First-principles data

PET-OMat-S (machine-learned potential) run on MoPdNi2Ge2 [P4mm] finished: volume = 13.9 Å³/atom
vdW-DF-cx run on NbRuO4 [Pmn21], 2 + 2 superlattice finished: density of states within about 0.4 eV of the Fermi level = 0.439 states/eV per atom
MACE-MPA-0 (machine-learned potential) run on Hf3Zr3MnInBi [P-6], 1 + 1 superlattice (remark: doubtful: it relaxed to a cell whose proportions differ from the given one's by over 8%) finished: bulk modulus = 101 GPa
MACE-MPA-0 (machine-learned potential) run on V2CoIrNi2Si6 [Pm, monoclinic], 1 + 1 superlattice finished: volume = 14.1 Å³/atom
SevenNet-0+D3(BJ) (machine-learned potential) run on CuBSeS [I2_12_12_1, orthorhombic], 1 + 1 superlattice finished: bulk modulus = 107 GPa
r²SCAN+D3(BJ) run on CsKCAs2 [C2/m, monoclinic], 2 + 2 superlattice finished: mean electronic relative permittivity = 4.022, long-wavelength refractive index (mean over directions) = 2.005
DFT-r2SCAN run on BaNiSn [C2/m, monoclinic] finished: density of states within about 0.4 eV of the Fermi level = 0.570 states/eV per atom
DFT-HSE06 run on TiGaRuIr [P3m1, trigonal], 3 + 3 superlattice finished: computed band gap = 0.00 eV
DFT (LDA) run on NbNi2 [Fd-3m] finished: density of states within about 0.4 eV of the Fermi level = 1.431 states/eV per atom
MS1 run on CsAuSe2 [P4/mbm, tetragonal] finished: mean electron mass = 0.57 m_e
DFT-r2SCAN run on CrRu2Zn2 [I4/mmm, tetragonal] finished: volume = 13.2 Å³/atom
DFT-PBEsol run on WB2 (tungsten diboride) [R-3m, rhombohedral] finished: energy of formation = -0.38 eV/atom
SOGGA run on V2B3 [Cmcm, orthorhombic] finished: volume = 8.1 Å³/atom; vs measured: volume = 8.41 Å³/atom (diffraction)
DFT-PBEsol run on RuAl2 [Pnma, orthorhombic] finished: energy of formation = -0.60 eV/atom
MACE-MPA-0 (machine-learned potential) run on TaAu3Zn2 [P4/mmm] finished: energy of formation = -0.15 eV/atom
r²SCAN+D3(BJ) run on AgAuF4 (silver tetrafluoroaurate) [Pmmm, orthorhombic], 1 + 1 superlattice finished: volume = 14.7 Å³/atom; vs measured: AgAuF4 (I4/mcm): volume = 15.12 Å³/atom (diffraction)